Calculated properties

| Crystal | Symmetry | Case | Theory | Remark | Result |
|---|---|---|---|---|---|
| ordered Hg0.2Zn0.8S | I-4 | - | DD-r2SCANH with spin-orbit coupling | - | excess of the least direct gap over the band gap by DD-r2SCANH 0.00 eV |
| intermetallic PrCuGa2 | Cmcm | - | DFT (r2SCAN) | 4f moments left out | magnetic moment 0.00 μB per atom |
| strontium tin oxide (SrSnO2) | Pmmn | - | the RPA on parting layers (on PBEsol's orbitals, with r2SCAN+rVV10's spacing and relaxation) | - | exfoliation energy by the RPA 20.1 meV/Å² |
| BaSb2O6 | P-31m | - | the study of doping limits (r2SCAN, against HSE06's band edges) | - | n-type doping limit below the conduction-band bottom -0.79 eV; p-type doping limit above the valence-band top 1.25 eV |
| bismuth gallium oxide (Bi25GaO39) | P1 | - | hybrid DFT (HSE06) | - | calculated band gap 3.55 eV |
| perovskite ZnGeO3 | Pnma | Li_Zn defect | derived from HSE06, and from the study of a defect (r2SCAN, against HSE06's band edges, with one trapped carrier's self-interaction removed) | - | distance of the dopant's acceptor level from the nearer band edge 0.67 eV |
| InSeS(1 0 0) surface | P21/c | - | r2SCAN+rVV10 | - | semilocal ionisation energy 5.70 eV; semilocal electron affinity 4.75 eV |
| intermetallic Gd2Os | Fm-3m | - | r2SCAN+rVV10 | - | magnetic moment 0.00 μB per atom |
| LiY(CO3)2 | I-42d | - | PBEsol ΔSCF, scaled to measurement | - | estimated energy of Ce³⁺'s lowest 4f-5d absorption 4.13 eV |
| manganese gallium oxide (MnGa4O8) | C2/m | - | DFT (r2SCAN) | the magnetic order is undecided | largest atomic moment 2.50 μB; magnetisation 0.25 T; lead of parallel spins over the best other order 0.0 meV per magnetic atom |
| barium cadmium oxide (BaCd2O3) | P-3m1 | - | hybrid DFT (HSE06) | - | calculated band gap 2.18 eV |
| C5H7ON3S·3H2O | P-1 | - | hybrid DFT (HSE06) | - | calculated band gap 4.20 eV |